SCAN run on ordered Sn₀.₂₅Si₀.₂₅Ge₀.₅ (space group C2/m), (100) facet, 20.5-Å-thick slab passivated with hydrogen finished: computed smallest direct gap = 0.190 eV
PBE+D3(BJ) run on Mo₃TaS₆Se₂ (space group Pm), N dopant on a S site (NS) (site 2 of 6), 1 in every 12 substituted finished: substitution energy = 1.51 eV
PBE+D3(BJ) run on 3R-NbS₂, Cl dopant on a S site (ClS) (site 1 of 2), 7.14% Cl-doped finished: lattice constant a = 3.297 Å, lattice constant c = 17.74 Å, mean distance from the doped site to its 3 nearest neighbours = 2.544 Å, change in volume per atom = 0.561 %
DFT-PBE run on Cd2Sn3O8 (space group C2/m), (110) surface, 10.9 Å film finished: computed smallest direct gap = 0.975 eV
PBE+D3(BJ) run on Ta₂SiS₂ (space group R-3m), sheet, 2 layers thick finished: density of states within about 0.2 eV of the Fermi level = 0.346 states/eV per atom
r2SCAN+rVV10 run on Li₃PS₄ (space group I-42m), (100) facet, 11.1 Å thin film finished: computed band gap = 2.64 eV
DFT (r2SCAN) run on SnCa₂PBr₃ (space group P4/mmm) finished: volume = 29.6 Å³/atom
PET-OMat-S (machine-learned potential) run on Zn₅S₂Se₂Te (space group I-4m2), (100) facet, 8.1 Å thin film finished: surface energy = 0.29 J/m2
MEAM (force field) run on FeCo (space group P-6m2), (11-20) facet, 3.7 Å thin film (remark: not the ground state) finished: surface energy = 2.35 J/m2
DFT-PBE run on AlB₂N₃ (space group Cm) finished: lattice constant a = 5.832 Å, lattice constant b = 2.640 Å, lattice constant c = 7.060 Å, density = 2.840 g/cm³, mean distance to the nearest neighbour = 1.543 Å, β of the conventional cell = 102.8 °
PET-OMAD-S (machine-learned potential) run on ordered Si₀.₅Ge₀.₅ (space group Cm), Bi dopant on a Ge site (BiGe) (site 2 of 7), 1 in every 21 substituted finished: substitution energy = 1.38 eV
DFT (r2SCAN) run on RbScO2 (space group P63/mmc), (11-20) surface, 8.2 Å film finished: computed band gap = 2.39 eV
PBE+D3(BJ) run on ZrHfBr₇Cl (space group P1) finished: volume = 31.8 Å³/atom
DFT-PBEsol run on Mn₂DySi₂ (space group I4/mmm), (100) facet, 3.9 Å thin film finished: mean distance to the nearest neighbour = 2.448 Å, distance between the film's outermost nuclei = 2.396 Å, shortest distance between two atoms = 2.335 Å
BLYP run on ZnCd₄MgSe₃S₃ (space group Pm) finished: hole mass (harmonic mean over directions) = 0.335 m_e
MACE-MPA-0 (machine-learned potential) run on Co₂PdPtSi₄ (space group Pm) finished: volume = 13.3 Å³/atom
DFT (r2SCAN) run on NaO (space group P-62m) finished: formation energy = -1.20 eV/atom [observed: formation enthalpy -513.2 kJ/mol for Na2O2, or -1.33 eV/atom (hexagonal, 298 K)]
PBE+D3 run on GaInSeTe (space group R3m), Bi dopant on a Te site (BiTe), 1 in every 7 substituted finished: computed widest gap near the Fermi level = 0.367 eV, computed gap between filled and empty levels = 0.000 eV
PBE+D3 run on Sn2S3Se (space group P3m1) finished: computed widest gap near the Fermi level = 0.583 eV, computed gap between filled and empty levels = 0.583 eV
DFT-PBE run on TiAs (space group P6₃/mmc), (11-20) facet, 7.3 Å thin film finished: surface energy = 1.31 J/m2
r2SCAN+D4 run on rhombohedral BiAlO3 (space group R3c), neutral Al vacancy, 40-atom cell, from the pure elements (remark: doubtful: it includes the strain energy of another functional's geometry) finished: formation energy = 11.30 eV
revPBE run on ordered Ta₀.₅Nb₀.₅C (space group P1), Ti dopant on a Nb site (TiNb) (site 2 of 3), 1 in every 6 substituted (remark: doubtful: it includes the strain energy of another functional's geometry) finished: substitution energy = -0.79 eV
PBE0@PBE run on ordered W₀.₅Mo₀.₅S₂ (space group P-6m2) finished: computed band gap = 1.94 eV [observed: W0.5Mo0.5S2 (alloy, P63/mmc): band gap 1.4 eV (photoluminescence at ambient conditions)]
DFT-PBEsol run on NiCuZn2 (space group Pmmm), neutral Ni vacancy, 32-atom cell finished: density of states within about 0.4 eV of the Fermi level = 0.382 states/eV per atom